Computed values

## Sr2P2Se6 in P21/c, No. 14
r²SCAN+rVV10 results
average volume per atom: 26.7 A^3/atom
experiment: volume = 26.68 Å³/atom (diffraction)

## ScIn3S6 in R3, No. 146
HSE results
average volume per atom: 21.9 A^3/atom

## jeppeite (K2Ti6O13)
r²SCAN+rVV10 results
net magnetization: 0.00 μB per atom

## Gd2Ru2O7 in Fd-3m, (111) surface
r²SCAN results
remark: may be polar
γ_surf: 1.24 J m-2

## TlNi3O6 in C2/m, No. 12
r²SCAN with the gap of HSE06, with independent particles results
imaginary part of the film's refractive index at 365 nm: 1.13
real part of the film's complex refractive index at 365 nm: 3.15

## SrB2S4 in P21/c
r²SCAN results
average volume per atom: 19.0 A^3/atom
experiment: volume = 18.67 Å³/atom (diffraction)

## CuIn3P2Te2 in P-4m2, No. 115, (001)-oriented surface
r²SCAN results
γ_surf: 0.30 J m-2

## Sr14Sn3As12 in R3, No. 146
r²SCAN+rVV10 results
average volume per atom: 29.3 A^3/atom

## BaB2Se6 in Cmce, No. 64
r²SCAN results
net magnetization: 0.00 μB per atom

## Mg3TeO6 in R-3
r²SCANh results
calculated bandgap energy: 5.05 eV

## CuPt2Se4 in Fd-3m, No. 227
r²SCAN+rVV10 results
heat of formation: -0.34 eV/atom

## Sc3NiSi3 in C2/m, No. 12
r²SCAN, for the best-conducting or the mean polarisation results
remark: above a zero of ε1 at 1.47 eV that is too damped to count
lowest plasmon energy (best-conducting or mean polarization): 16.55 eV